NaCrGe$_2$O$_6$ in C2/c | PBE+U | volume per atom 12.0 Å³ per atom [experiment: volume 11.41 Å³/atom (295 K, diffraction)]
TaVMoSi$_6$ in P2, at 1.5 GPa | CHGNet 0.3.0 (machine-learned potential) | volume per atom 13.6 Å³ per atom
orthorhombic BaTiO$_3$, +2% biaxial strain in the (010) plane | PET-OMAD-S+D3(BJ) (machine-learned potential) | volume per atom 12.8 Å³ per atom [experiment: unstrained BaTiO3 (Amm2): volume 12.87 Å³/atom (diffraction)]
TiGeN$_2$O in Cc | DFT-PBE | volume per atom 15.8 Å³ per atom
AgGaO$_2$ in Cmmm | vdW-DF-cx | volume per atom 14.7 Å³ per atom [experiment: AgGaO2 (Pna21): volume 13.59 Å³/atom (293 K, diffraction)]
Ba$_2$MgIrO$_6$ in Fm$\bar{3}$m, at 5 GPa | PET-OMat-S (machine-learned potential) (remark: not the ground state) | volume per atom 13.1 Å³ per atom
CrP in P$\bar{6}$m2 | MACE-MPA-0 (machine-learned potential) | volume per atom 12.1 Å³ per atom [experiment: CrP (Pnma): volume 12.47 Å³/atom (diffraction)]
TiAs in P6$_3$/mmc, started as P63/mmc | DFT (r2SCAN) | volume per atom 17.3 Å³ per atom